DFT results

rigid-ion Morse (force field) run on Ba1 O6 Sn1 Sr1 Ti1 (space group Pmm2) (remark: doubtful) finished: volume = 13.1 Å³ per atom
DFT-PBEsol run on ordered Ba0.5Ca0.5TiO3 (space group Fm-3m) finished: volume = 12.0 Å³ per atom
DFT (LDA) run on cubic perovskite SrTiO3 finished: volume = 11.5 Å³ per atom [measured: volume = 11.85 Å³/atom (diffraction)]
DFT-PBE run on S4 W1 Zr1 (space group I-4) finished: volume = 27.0 Å³ per atom